{"compound": "SnAu3La2Ge4", "space_group": "P-4m2", "method": "r2SCAN meta-GGA", "n(Ge 4p) per atom summed over filled states": 2.9, "centroid of the occupied Ge 4p PDOS (EF = 0) [eV]": -3.76}
{"compound": "IrMo2Ta3", "space_group": "Cmmm", "method": "r2SCAN meta-GGA", "compression modulus [GPa]": 260}
{"compound": "ordered HfAs0.5P0.5", "space_group": "R3m", "method": "r2SCAN meta-GGA", "n(P 3p) per atom summed over filled states": 3.7, "centroid of the occupied P 3p PDOS (EF = 0) [eV]": -4.65}
{"compound": "Cu3NiLa2Ge4", "space_group": "P-4m2", "method": "r2SCAN meta-GGA", "interband imaginary permittivity ε″ at 3 eV": 11, "interband imaginary permittivity ε″ at 5 eV": 8.6}
{"compound": "ZnAu4Y2", "space_group": "C2/m", "method": "r2SCAN meta-GGA", "volume-normalized absorption cross section of a small nanosphere in water (400–700 nm) [μm²/μm³]": 18, "volume-normalized absorption cross section of a small nanosphere in water (700–1350 nm) [μm²/μm³]": 6.0}
{"compound": "PbIn2I2Cl2", "space_group": "C2/m", "method": "r2SCAN+rVV10 shifted to the HSE06 gap", "RI at 589 nm (along b)": 2.58, "principal refractive index at 589 nm (axis inclined 6° to c)": 2.62, "refractive index at 589 nm nearly normal to the bc plane": 3.24}
{"compound": "SbO5As", "space_group": "C2/c", "method": "r2SCAN meta-GGA", "electron DOS mass mde [m_e]": 0.44, "effective density of states in the conduction band at 300 K [cm^-3]": 7.3e+18, "energy offset of the second conduction band from the first [eV]": 2.36, "mh* [m_e]": 4.5, "mdh* [m_e]": 6.2, "effective density of states in the valence band at 300 K [cm^-3]": 3.9e+20}
{"compound": "NaCs2As", "space_group": "P6_3/mmc", "method": "r2SCAN+rVV10", "cell volume per atom [Å3/atom]": 39}
{"compound": "Ir4Ca2Ge3Sb", "space_group": "P-4m2", "system": "Mössbauer hyperfine parameters of 193Ir", "method": "r2SCAN meta-GGA", "⟨δ⟩ relative to Ir metal [mm/s]": 0.03}
{"compound": "NiSnSe", "space_group": "Pca21", "method": "r2SCAN meta-GGA", "computed bandgap energy [eV]": 0.0}
{"compound": "nickel", "space_group": "I4/mmm", "method": "r2SCAN meta-GGA", "cell volume per atom [Å3/atom]": 11, "measured": "Ni (Fm-3m): volume = 10.94 Å³/atom (293 K, diffraction)"}
{"compound": "ZrNa2I6", "space_group": "R-3", "method": "r2SCAN+rVV10", "electron effective mass [m_e]": 3.00}